formula; space group; system; measured; theory; remark; result
CrAu4; I4/m; two-up, one-down spin sequence; CrAu4 (Au4X structure, I4/m): ordered moment 3.2 μB (for Cr, literature magnetic measurement); DFT (PBEsol); -; "electronic DOS in a window of about ±0.4 eV centered on the Fermi energy 0.500 states/eV per atom; DOS spin polarization near EF 11.19 %; largest atomic spin magnetic moment 3.461 Bohr magnetons; ΔE relative to the FM-initialised state -25.57 meV per Cr atom"
ordered Mo0.5W0.5Pt2Si3; Pm; (001) plane strained biaxially by -3%; -; HSE06 hybrid DFT; -; electronic DOS in a window of about ±0.4 eV centered on the Fermi energy 0.161 states/eV per atom
NpGa3; P4/mmm; -; NpGa3 (Pm-3m): ordered moment 1.5 μB (for Np, Mössbauer spectroscopy); DFT (PBEsol); not the ground state; "electronic DOS in a window of about ±0.4 eV centered on the Fermi energy 1.710 states/eV per atom; largest atomic spin magnetic moment 3.319 Bohr magnetons"
RuCuZn2; Pm-3m; -; -; DFT (PBEsol); -; "electronic DOS in a window of about ±0.4 eV centered on the Fermi energy 0.712 states/eV per atom; DOS spin polarization near EF -4.93 %; largest atomic spin magnetic moment 0.420 Bohr magnetons; ΔE relative to the Fm-3m configuration 22.82 meV per atom"
ordered WFe3Si0.5Ge1.5; I4mm; (001) plane strained biaxially by +2.4%; -; vdW-DF-cx; -; electronic DOS in a window of about ±0.4 eV centered on the Fermi energy 0.706 states/eV per atom
Sn2CuO3; Pmmn; -; -; DFT-LDA; -; electronic DOS in a window of about ±0.4 eV centered on the Fermi energy 0.335 states/eV per atom
Ba3Tl2O6; I4/mmm; -; -; r2SCAN meta-GGA; -; electronic DOS in a window of about ±0.4 eV centered on the Fermi energy 0.064 states/eV per atom
SnPt3S4Se4; P3m1; external pressure of 1 GPa; -; rMS-RPBEl; -; electronic DOS in a window of about ±0.4 eV centered on the Fermi energy 0.119 states/eV per atom
IrIn2BiO8; Cmmm; (001) plane strained biaxially by +1.6%; -; vdW-DF2; -; "electronic DOS in a window of about ±0.4 eV centered on the Fermi energy 0.263 states/eV per atom; DOS spin polarization near EF 14.62 %; largest atomic spin magnetic moment 0.824 Bohr magnetons"
Ca2CrP3; P-1; -3% equibiaxial strain in (001), other strain components zero; -; DFT (PBEsol); -; "electronic DOS in a window of about ±0.4 eV centered on the Fermi energy 0.483 states/eV per atom; strain energy Es 12.96 meV per atom; average in-plane stress (σxx + σyy)/2 (tensile > 0) -3.885 GPa"
μ-Nb6Fe7; R-3m; -; -; r2SCAN meta-GGA; -; "electronic DOS in a window of about ±0.4 eV centered on the Fermi energy 0.913 states/eV per atom; DOS spin polarization near EF 10.82 %; largest atomic spin magnetic moment 2.726 Bohr magnetons"
Sc2FeZn4Ge2; I4/mmm; spins ferromagnetic; -; HSE06 hybrid DFT; -; "electronic DOS in a window of about ±0.4 eV centered on the Fermi energy 0.283 states/eV per atom; DOS spin polarization near EF -15.32 %; largest atomic spin magnetic moment 2.808 Bohr magnetons"